Calculated properties

With CHGNet 0.3.0 (machine-learned potential), we obtain for cesium germanium chloride (Pm-3m) (keeping the CsGeBr₃ lattice) (remark: without LO-TO splitting) a maximum zone-center phonon frequency (no LO-TO splitting) of 92 cm-1. Experiment gives unstrained CsGeCl3 (R3m) a highest zone-centre phonon of 237 cm⁻¹ (powder, unpolarised Raman).
With PBE, we obtain for NaLuO2 (R-3m) (remark: without LO-TO splitting) a maximum zone-center phonon frequency (no LO-TO splitting) of 484 cm-1.
With PBEsol, we obtain for molybdenum mononitride (P6₃/mmc) (remark: without LO-TO splitting) a maximum zone-center phonon frequency (no LO-TO splitting) of 614 cm-1.
With r2SCAN, we obtain for AlB2-type titanium diboride (P6/mmm) (remark: without LO-TO splitting) a maximum zone-center phonon frequency (no LO-TO splitting) of 892 cm-1.
With optB86b-vdW, we obtain for Sc₂AlN₃ (I4/mmm) (remark: without LO-TO splitting) a maximum zone-center phonon frequency (no LO-TO splitting) of 711 cm-1.
With PBE+D3(BJ), we obtain for zinc silicon nitride (R3m) (remark: without LO-TO splitting) a maximum zone-center phonon frequency (no LO-TO splitting) of 1007 cm-1.
Calculations on Hf₂Ti₅IrSi₈ (Pm) with PET-OMat-S (machine-learned potential) (remark: without LO-TO splitting) yield a maximum zone-center phonon frequency (no LO-TO splitting) of 439 cm-1.
Calculations on OsNi2Si (Fm-3m) with PBE (remark: without LO-TO splitting) yield a maximum zone-center phonon frequency (no LO-TO splitting) of 216 cm-1.